| compound | space group | system | theory | remark | result | expt. |
|---|---|---|---|---|---|---|
| Ca2Al2Se5 | P-3m1 | Te substituting for Se (6-fold site), 1 in 20 | DD-r2SCANH | - | calculated maximum bandgap in the neighbourhood of the Fermi energy 2.034 eV; calculated electronic gap between occupied and empty levels 2.034 eV | - |
| Ge₁₁Si | C2, no. 5 | - | LAK | - | calculated maximum bandgap in the neighbourhood of the Fermi energy 0.813 eV; calculated electronic gap between occupied and empty levels 0.813 eV | - |
| Na₂SiTeO₆ | R3, no. 146 | - | PBEsol | - | calculated maximum bandgap in the neighbourhood of the Fermi energy 3.242 eV; calculated electronic gap between occupied and empty levels 3.242 eV | - |
| zinc oxide | F-43m, no. 216 | P atom occupying an O lattice site (P(O)), 1 in 16 | HSE12 | - | calculated maximum bandgap in the neighbourhood of the Fermi energy 1.520 eV; calculated electronic gap between occupied and empty levels 0.000 eV; total magnetic moment per cell 1 Bohr magnetons; maximum local spin moment 0.277 Bohr magnetons | undoped ZnO (zinc blende, F-43m): band gap = 3.27 eV |
| Al₃PAsSb | P1, no. 1 | neutral P vacancy defect (Vac(P)) (site 1 of 2), 48-atom cell | HSE06 | - | calculated maximum bandgap in the neighbourhood of the Fermi energy 0.577 eV; calculated electronic gap between occupied and empty levels 0.577 eV; total magnetic moment per cell 1 Bohr magnetons; maximum local spin moment 0.194 Bohr magnetons | - |
| Pb6S5Te | C2/m | - | HSE06 | - | calculated maximum bandgap in the neighbourhood of the Fermi energy 0.909 eV; calculated electronic gap between occupied and empty levels 0.909 eV | - |
| YTiSi₂O₇ | C2, no. 5 | H atom occupying an O lattice site (H(O)) (site 2 of 4), 14.3% H | GW (G0W0@r2SCAN) | - | calculated maximum bandgap in the neighbourhood of the Fermi energy 3.960 eV; calculated electronic gap between occupied and empty levels 2.318 eV | - |
| α-UH₂O₄ | - | - | HISS | - | calculated maximum bandgap in the neighbourhood of the Fermi energy 4.905 eV; calculated electronic gap between occupied and empty levels 4.905 eV | - |
| Hf₂GeSiO₈ | C2, no. 5 | - | PBEsol | doubtful: it relaxed to a cell whose proportions differ from the given one's by over 8% | calculated maximum bandgap in the neighbourhood of the Fermi energy 4.513 eV; calculated electronic gap between occupied and empty levels 4.513 eV | - |
| ordered Sn₀.₅Ge₂.₅N₄ | I-4, no. 82 | neutral Ge vacancy defect (Vac(Ge)) (site 2 of 2), 28-atom cell | N12 | doubtful | calculated maximum bandgap in the neighbourhood of the Fermi energy 0.604 eV | - |
| CuHgSI | Pna2₁, no. 33 | - | r²SCAN | - | calculated maximum bandgap in the neighbourhood of the Fermi energy 0.910 eV; calculated electronic gap between occupied and empty levels 0.910 eV | - |
| ZrMoO5 | C2/c | - | HSE06 | doubtful: it relaxed to a cell whose proportions differ from the given one's by over 8% | calculated maximum bandgap in the neighbourhood of the Fermi energy 3.639 eV; calculated electronic gap between occupied and empty levels 3.639 eV | - |
| InAl₆P₄As₃ | R3m, no. 160 | neutral H interstitial defect (Hᵢ), 42-atom cell | HSE06 | - | calculated maximum bandgap in the neighbourhood of the Fermi energy 2.082 eV; calculated electronic gap between occupied and empty levels 0.000 eV | - |
| lanthanum zirconate | Fd-3m, no. 227 | Sb atom occupying a Zr lattice site (Sb(Zr)), 1 in 8 | HSE06 | - | calculated maximum bandgap in the neighbourhood of the Fermi energy 3.451 eV; calculated electronic gap between occupied and empty levels 1.004 eV; total magnetic moment per cell 1 Bohr magnetons; maximum local spin moment 0.219 Bohr magnetons | - |
| tin mercury selenide (SnHg₃Se₄) | I-42m, no. 121 | In atom occupying a Hg lattice site (In(Hg)) (site 2 of 2), 1 in 12 | HSE06 | - | calculated maximum bandgap in the neighbourhood of the Fermi energy 0.752 eV; calculated electronic gap between occupied and empty levels 0.000 eV | - |
| wurtzite-stannite Cu₂MnGeS₄ | - | neutral Ge antisite on the Mn site (Ge(Mn)), 32-atom cell | HSE06 | - | calculated maximum bandgap in the neighbourhood of the Fermi energy 1.748 eV; calculated electronic gap between occupied and empty levels 1.748 eV; total magnetic moment per cell 15 Bohr magnetons; maximum local spin moment 4.423 Bohr magnetons | undoped Cu2MnGeS4 (Pmn21): band gap = 1.9 eV |
| magnesium aluminate | Cmcm, no. 63 | Zn atom occupying an Al lattice site (Zn(Al)), 1 in 20 | GW (G0W0@r2SCAN) | - | calculated maximum bandgap in the neighbourhood of the Fermi energy 5.609 eV | - |
| thortveitite-type scandium pyrogermanate | - | Cu atom occupying a Ge lattice site (Cu(Ge)), 1 in 8 | HSE06 | - | calculated maximum bandgap in the neighbourhood of the Fermi energy 2.962 eV; calculated electronic gap between occupied and empty levels 2.373 eV; total magnetic moment per cell 1 Bohr magnetons; maximum local spin moment 0.770 Bohr magnetons | - |
| Ra2MnF6 | P-3m1 | - | RS-DDH | - | calculated maximum bandgap in the neighbourhood of the Fermi energy 7.032 eV; calculated electronic gap between occupied and empty levels 7.032 eV; maximum local spin moment 4.639 Bohr magnetons | - |
| gahnite (zinc aluminate) | - | Ir atom occupying an Al lattice site (Ir(Al)), 1 in 8 | r2SCANh | - | calculated maximum bandgap in the neighbourhood of the Fermi energy 3.579 eV; calculated electronic gap between occupied and empty levels 3.579 eV | - |
| potassium dimolybdate | P-1, no. 2 | S atom occupying an O lattice site (S(O)) (site 3 of 7), 1 in 28 | HSE06 | - | calculated maximum bandgap in the neighbourhood of the Fermi energy 3.553 eV; calculated electronic gap between occupied and empty levels 3.553 eV | - |
| ordered In₀.₆Al₀.₄P | C2, no. 5 | - | HSE06 | - | calculated maximum bandgap in the neighbourhood of the Fermi energy 2.378 eV; calculated electronic gap between occupied and empty levels 2.378 eV | In0.6Al0.4P (alloy, P63mc): band gap = 2.23 eV (nanostructure, 300 K, photoluminescence) |
| K2YSbTe4 | P2/m | Bi substituting for Te (next to 2 Sb and 1 Y), 1 in 16 | DD-r2SCANH | - | calculated maximum bandgap in the neighbourhood of the Fermi energy 1.315 eV; total magnetic moment per cell 1 Bohr magnetons; maximum local spin moment 0.141 Bohr magnetons | - |
| SrRhO₆I | P312, no. 149 | neutral F interstitial defect (Fᵢ), 27-atom cell | HSE06 | - | calculated maximum bandgap in the neighbourhood of the Fermi energy 2.098 eV; calculated electronic gap between occupied and empty levels 0.674 eV; total magnetic moment per cell 1 Bohr magnetons; maximum local spin moment 0.294 Bohr magnetons | - |
| rock salt gallium nitride | - | Co atom occupying a Ga lattice site (Co(Ga)), 12.5% Co | PBE0 | - | calculated maximum bandgap in the neighbourhood of the Fermi energy 2.276 eV; calculated electronic gap between occupied and empty levels 2.276 eV | undoped GaN (2H, P63mc): band gap = 3.44 eV (direct) |
| CaHCl₂ | P-1, no. 2 | - | PBEsol+D3(BJ) | - | calculated maximum bandgap in the neighbourhood of the Fermi energy 5.715 eV; calculated electronic gap between occupied and empty levels 5.715 eV | - |
| SrS2 | C2/c | - | HSE06 | - | calculated maximum bandgap in the neighbourhood of the Fermi energy 2.509 eV; calculated electronic gap between occupied and empty levels 2.509 eV | SrS2 (C2/c): band gap = 2.47 eV (nanostructure, diffuse reflectance) |
| CdZn₃Se₂Te₂ | Amm2, no. 38 | neutral Cd vacancy defect (Vac(Cd)), 32-atom cell | r²SCAN | - | calculated maximum bandgap in the neighbourhood of the Fermi energy 0.428 eV; calculated electronic gap between occupied and empty levels 0.428 eV | - |
| mercury thallium tin iodide (HgTl₂SnI₄) | C2/m, no. 12 | Mg atom occupying a Tl lattice site (Mg(Tl)), 25% Mg | HSE06 | doubtful: the cells may differ in a second way, such as a distortion that only some of them made, so their differences needn't come from the stated change | calculated maximum bandgap in the neighbourhood of the Fermi energy 1.570 eV; calculated electronic gap between occupied and empty levels 0.875 eV; total magnetic moment per cell 1 Bohr magnetons; maximum local spin moment 0.308 Bohr magnetons | - |
| X2-scandium oxyorthosilicate | - | - | RS-DDH | - | calculated maximum bandgap in the neighbourhood of the Fermi energy 7.186 eV; calculated electronic gap between occupied and empty levels 7.186 eV | - |
| SnS2 | R-3m | - | HSE06 | - | calculated maximum bandgap in the neighbourhood of the Fermi energy 2.284 eV; calculated electronic gap between occupied and empty levels 2.284 eV | SnS2 (berndtite, P-3m1): band gap = 2.1 eV |
| rubidium copper fluoride (Rb₂CuF₅) | P4/mmm, no. 123 | neutral F vacancy defect (Vac(F)) (5-fold site), 32-atom cell | PBEsol | - | calculated maximum bandgap in the neighbourhood of the Fermi energy 3.509 eV; calculated electronic gap between occupied and empty levels 0.000 eV | - |